[PBE+D3(BJ)] Ti2ZrHfSe8 [No. 10]: N(E) within ~0.4 eV of E_F = 0.251 states/eV per atom
[r²SCAN] SnSi5Ge5C [No. 6], neutral C_{Ge} (site 1 of 5), 24-atom host supercell: N(E) within ~0.4 eV of E_F = 0.163 states/eV per atom
[PBEsol] Al3Ag [No. 65], Pb_{Al} (next to 4 Ag and 8 Al), 1 of 24 replaced: N(E) within ~0.4 eV of E_F = 0.350 states/eV per atom
[PBE] ordered CoAl0.5Ga0.5 [No. 123]: N(E) within ~0.4 eV of E_F = 0.521 states/eV per atom, mixing energy relative to CoGa and CoAl in the Pm-3m structure = -0.421 meV per atom
[LDA] MoTaN2 [No. 25], neutral O_{i}, 32-atom host supercell: N(E) within ~0.4 eV of E_F = 0.392 states/eV per atom
[SCAN] PdNiSi [P-62m], Ge substituting for Si (next to 3 Ni and 6 Pd), 11.1% Ge: N(E) within ~0.4 eV of E_F = 0.266 states/eV per atom
[PBEsol] Si4CGe3 [No. 160]: N(E) within ~0.4 eV of E_F = 0.085 states/eV per atom
[WC] FeAu7 [I4/mmm], Cu substituting for Fe, 1 in 4: N(E) within ~0.4 eV of E_F = 0.574 states/eV per atom, spin polarization near E_F = -19.80 %, total magnetization of the cell = 3.156 μB, highest spin magnetic moment among all atomic sites = 3.229 μB
[r²SCAN] Mo2RuN3 [Cc], neutral Mo vacancy (site 2 of 2), 36-atom cell: N(E) within ~0.4 eV of E_F = 0.479 states/eV per atom
[rSCAN] Ga2NP [No. 160], C_{N}, 1 of 7 replaced: N(E) within ~0.4 eV of E_F = 0.096 states/eV per atom
[PBE] ferrite (Fe): N(E) within ~0.4 eV of E_F = 0.926 states/eV per atom, spin polarization near E_F = 30.99 %, highest spin magnetic moment among all atomic sites = 2.174 μB [experiment: ordered moment = 2.2 μB (for Fe, neutron scattering)]
[PBEsol] ordered Sn0.5Ge0.5 [No. 160]: N(E) within ~0.4 eV of E_F = 0.168 states/eV per atom
[LDA] NdB4C2 [P4/mmm] (remark: doubtful): N(E) within ~0.4 eV of E_F = 1.192 states/eV per atom, spin polarization near E_F = 76.96 %
[optB86b-vdW] HfGe2 [No. 63], Bi_{Ge} (6-fold site), dopant: Bi, 5%: N(E) within ~0.4 eV of E_F = 0.323 states/eV per atom
[r²SCAN] Al2La2I [No. 194], neutral V_{I}, 30-atom host supercell: N(E) within ~0.4 eV of E_F = 0.516 states/eV per atom
[PBEsol] NbHf2TiC4 [No. 2], B_{C} (next to 3 Hf, 1 Nb and 2 Ti), 1 of 16 replaced: N(E) within ~0.4 eV of E_F = 0.235 states/eV per atom
[PBE] Ta3Ge2Si4 [C2], neutral Ge-on-Ta antisite (10-fold site), 27-atom cell: N(E) within ~0.4 eV of E_F = 0.326 states/eV per atom
[PBEsol] Hf2Ta3C5 [C2/m]: N(E) within ~0.4 eV of E_F = 0.272 states/eV per atom
[PBEsol] ZrN [No. 194], Ti_{Zr}, 1 of 18 replaced: N(E) within ~0.4 eV of E_F = 0.274 states/eV per atom
[LDA] ZnCuO2 [No. 156], neutral V_{O} (next to 3 Cu and 1 Zn), 36-atom host supercell: N(E) within ~0.4 eV of E_F = 0.545 states/eV per atom
[PBE] WVSi2C4 [No. 156]: N(E) within ~0.4 eV of E_F = 0.475 states/eV per atom
[r2SCAN+rVV10] ReW2NbS8 [No. 25], Ta_{W} (site 2 of 2), 1 of 4 replaced: N(E) within ~0.4 eV of E_F = 0.355 states/eV per atom
[optB88-vdW] RhRu5 [No. 25], Pt_{Ru} (site 4 of 7), dopant: Pt, 10%: N(E) within ~0.4 eV of E_F = 1.034 states/eV per atom
[PBE] ReO3-type MoO3 [No. 221] (remark: doubtful): N(E) within ~0.4 eV of E_F = 0.228 states/eV per atom
[PBE] CuO [P42/mmc], neutral O vacancy, 32-atom cell: N(E) within ~0.4 eV of E_F = 0.586 states/eV per atom
[PBEsol] ordered Ta0.5Nb0.5N [No. 25], Se_{N} (site 2 of 4), 1 of 12 replaced: N(E) within ~0.4 eV of E_F = 0.118 states/eV per atom
[PBEsol] ordered W0.875Mo0.125 [No. 12], neutral H_{i}, 32-atom host supercell: N(E) within ~0.4 eV of E_F = 0.502 states/eV per atom
[PBEsol] PdPTe [Cm], neutral H interstitial, 24-atom cell: N(E) within ~0.4 eV of E_F = 0.390 states/eV per atom
[SCAN] Mn3Ge [Pm-3m]: N(E) within ~0.4 eV of E_F = 0.795 states/eV per atom, spin polarization near E_F = -41.73 %, highest spin magnetic moment among all atomic sites = 2.281 μB [experiment: Mn3Ge (hexagonal, breathing kagome, P63/mmc): ordered moment = 2.2 μB (for Mn, 10 K, polarized neutron diffraction)]
[LDA] Co4Rh [No. 71]: N(E) within ~0.4 eV of E_F = 1.460 states/eV per atom, spin polarization near E_F = -22.34 %, highest spin magnetic moment among all atomic sites = 1.636 μB
[RPBE] Mn2AlB2 MAB phase [Cmmm], Pb substituting for Al, 10% Pb: N(E) within ~0.4 eV of E_F = 0.564 states/eV per atom, spin polarization near E_F = 15.19 %, total magnetization of the cell = 8.268 μB, highest spin magnetic moment among all atomic sites = 0.580 μB
[PBEsol] alpha-IrNa2O3, Al_{Ir}, dopant: Al, 16.7% (remark: doubtful): N(E) within ~0.4 eV of E_F = 0.444 states/eV per atom, spin polarization near E_F = -32.09 %, total magnetization of the cell = 5.236 μB